Computed values

AcLa2O4I (P4/mmm) was studied in r2SCAN, where its average volume per atom equals 21.7 Å³/atom.
Na2SnI2Cl2 (#65) was studied in LDA, where its average volume per atom equals 29.3 Å³/atom.
Fr2HgF2Cl2 (#139) was studied in PET-MAD-S 1.6 (machine-learned potential), where its average volume per atom equals 28.4 Å³/atom.
As measured, Li2SeO4 (R-3) has a volume of 12.41 Å³/atom (diffraction). Li2SeO4 (P4122) was studied in MACE-MPA-0+D3(BJ) (machine-learned potential), where its average volume per atom equals 9.9 Å³/atom.
Within PBEsol, Y2FeC2 (#12) is found to have an average volume per atom of 15.1 Å³/atom.
LiH3SO (#12) was studied in MACE-MPA-0+D3(BJ) (machine-learned potential), where its average volume per atom equals 11.2 Å³/atom.
Within BEEF-vdW, ordered Cd0.2Hg0.8Se (#82) is found to have an average volume per atom of 31.7 Å³/atom.
When Co3B (Pnma) is measured, the volume is 9.54 Å³/atom (diffraction). Co3B (#62) was studied in r2SCAN, where its average volume per atom equals 9.2 Å³/atom.
Within r2SCAN, Ba2CuO2ClBr (#42) is found to have an average volume per atom of 21.1 Å³/atom.
ordered Pd3Al0.5In0.5 (#225) was studied in PBEsol, where its average volume per atom equals 15.0 Å³/atom.
TiNbSi (#189) was studied in PET-MAD-S 1.6 (machine-learned potential), where its average volume per atom equals 15.9 Å³/atom.
La2Au6Al (#164) was studied in SevenNet-l3i5 (machine-learned potential), where its average volume per atom equals 21.9 Å³/atom.
Zr3Co2Ga4 (C2/m) was studied in MACE-MPA-0 (machine-learned potential), where its average volume per atom equals 16.9 Å³/atom.
Within OFR2, Li2CuAgO4 (#25) is found to have an average volume per atom of 11.2 Å³/atom.
Cd8La2LiZn (#25) was studied in PET-OMAD-S (machine-learned potential), where its average volume per atom equals 22.4 Å³/atom.
Ag2ZnBr4 (P-42m) was studied in BLYP, where its average volume per atom equals 32.3 Å³/atom.
Within HSE06, TiNb5Ge2 (#38) is found to have an average volume per atom of 16.7 Å³/atom.
Within HISS, Ru3Ge (#194) is found to have an average volume per atom of 13.3 Å³/atom.
Within MACE-MPA-0 (machine-learned potential), Zr2Ag3PdSn2 (#224) is found to have an average volume per atom of 19.4 Å³/atom.
Within PET-OMat-S (machine-learned potential), Ti2Ru5Al3 (#10) is found to have an average volume per atom of 14.0 Å³/atom.
Within r2SCAN+rVV10, Zr8GaCo3 (P422) is found to have an average volume per atom of 18.6 Å³/atom.
As measured, KN3 (I4/mcm) has a volume of 16.62 Å³/atom (diffraction). KN3 (#166) was studied in PBEsol, where its average volume per atom equals 19.8 Å³/atom.
Within PBEsol, V3Cu (#65) is found to have an average volume per atom of 12.5 Å³/atom.
LaIrAl (#62) was studied in PET-OMAD-S (machine-learned potential), where its average volume per atom equals 20.5 Å³/atom.
TiPt7 (#139) was studied in MACE-MPA-0 (machine-learned potential), where its average volume per atom equals 15.4 Å³/atom.
MgAuCu2 (#139) was studied in MACE-MPA-0 (machine-learned potential), where its average volume per atom equals 14.9 Å³/atom.
WTi2SiC4 (#156) was studied in r2SCAN, where its average volume per atom equals 12.3 Å³/atom.
ordered ZrPdCuGa0.5In0.5 (#115) was studied in PBEsol, where its average volume per atom equals 16.1 Å³/atom.
ordered AgGaS0.5Se1.5 (#1) was studied in r2SCAN, where its average volume per atom equals 23.8 Å³/atom.
Li2SnI4 (#12) was studied in PBEsol, where its average volume per atom equals 32.8 Å³/atom.
LaIrAs2 (#166) was studied in r2SCAN, where its average volume per atom equals 20.6 Å³/atom.
SrMgAu5 (#119) was studied in PBEsol, where its average volume per atom equals 19.6 Å³/atom.